Calculations on AgAl₅ (Pmmm, orthorhombic) with PBEsol yield a cell volume per atom of 16.3 Å³/atom. Calculations on K₂Cd₂OSe₂ (C2/m, monoclinic) with MS-PBEl yield a cell volume per atom of 27.0 Å³/atom. Calculations on Zr₂Al (I4/mcm, tetragonal) (+1.5% uniaxial strain along [100]) with HSE06 yield a cell volume per atom of 21.1 Å³/atom. Measurements on MgSiO3 (Pbca) find a volume of 10.39 Å³/atom (diffraction). With r²SCAN+D3(BJ), we obtain for MgSiO₃ (Pmma, orthorhombic) a cell volume per atom of 10.7 Å³/atom. With r2SCAN, we obtain for ZrGeSb (P4/nmm, tetragonal) a cell volume per atom of 21.2 Å³/atom. As measured, SiP (Cmc21) has a volume of 20.64 Å³/atom (293 K, diffraction). Calculations on SiP (P3̄m1, trigonal) with r²SCAN+D3(BJ) yield a cell volume per atom of 20.4 Å³/atom. With r2SCAN, we obtain for TlO₃Cl (R3m, rhombohedral) a cell volume per atom of 17.1 Å³/atom. Calculations on Y₂ZrCu₃ (P3̄m1, trigonal) with PBEsol yield a cell volume per atom of 18.9 Å³/atom. With PET-OMat-S (machine-learned potential), we obtain for Ga₂AsP (P4̄m2, tetragonal) (2 + 2 superlattice) a cell volume per atom of 22.3 Å³/atom. With CHGNet 0.3.0 (machine-learned potential), we obtain for MnFe₅ (F4̄3m, cubic) (at 5 GPa) a cell volume per atom of 11.4 Å³/atom. Calculations on WRu3AlGa (I4/mmm) with HSE12s yield a cell volume per atom of 13.7 Å³/atom. Experiment gives LaCd (Pm-3m) a volume of 29.66 Å³/atom (diffraction). With optB88-vdW, we obtain for B2 LaCd a cell volume per atom of 30.0 Å³/atom.